We ran GGA-PBEsol on Al4NiRhRu2 in Pmm2, No. 25 (under uniaxial strain of -3% in the [100] direction, other dimensions fixed) and found that its phonon-limited resistivity at 300 K is 5 μΩ cm.

When BaSr2Te4Zn in P2/m, No. 10 is calculated with GGA-PBEsol, the theoretical smallest direct gap is 0.402 eV.

We ran r2SCAN+D3(BJ) on Bi3Br4S4Sb in P1, No. 1 (under biaxial strain of -1.2% in the (100) plane) and found that its lattice constant a is 6.421 Å, its lattice constant b is 7.229 Å, its lattice constant c is 7.884 Å, its density is 6.013 g/cm³, its mean distance to the nearest neighbour is 2.716 Å and its shortest distance from Sb to its first shell of neighbours is 2.477 Å.

When Ni2PbSc2 in Immm, No. 71 is calculated with optB88-vdW (remark: doubtful: it includes the strain energy of another functional's geometry), the energy of formation is -0.4 eV/atom.

When keutschite (AgAsCu2S4) is calculated with HSE, the theoretical band gap is 1.5 eV.

When half-Heusler GaPtTa is calculated with HSE, the theoretical band gap is 1.6 eV.

We ran r2SCAN+SOC on AlAs2In5Sb4 in P3m1, No. 156 (under biaxial strain of +1% in the (0001) plane) and found that its volume is 32 Å³/atom.

When GeRu2Zn in P4/mmm, No. 123 is calculated with SCAN+rVV10, the density of states within about 0.2 eV of the Fermi level is 0.947 states/eV per atom and the mean Fermi velocity is 3.865 10⁵ m/s.

We ran PBEsol0 on Ga2K2S2SeTe in Pm, No. 6 and found that its volume is 31 Å³/atom.

When GaInS3 in Cmc21, No. 36 (under biaxial strain of +0.75% in the (010) plane) is calculated with rVV10 (remark: without LO-TO splitting), the top optical phonon is 355 cm-1.

When A15 GeV3 is calculated with r²SCAN, the volume is 13 Å³/atom. Measurements on GeV3 (Pm-3n) find a volume of 13.55 Å³/atom (diffraction).

We ran HSE on CoNi4Pd in P2/m, No. 10 (remark: doubtful: it relaxed to a cell whose proportions differ from the given one's by over 8%) and found that its theoretical band gap is 0.0 eV.

We ran HSEsol on SrGa2 in I41/amd and found that its density of states within about 0.2 eV of the Fermi level is 0.483 states/eV per atom.

We ran HISS on As2Ca2HgZn in Cm, No. 8 and found that its theoretical band gap is 1.1 eV.

When Ga2SSeTe2Zn in P1, No. 1 is calculated with r²SCAN, the theoretical band gap is 1.3 eV.

We ran PET-OMAD-S+D3(BJ) (machine-learned potential) on BiSb3Se2Te4 in Pm, No. 6 and found that its energy of formation is -0.2 eV/atom.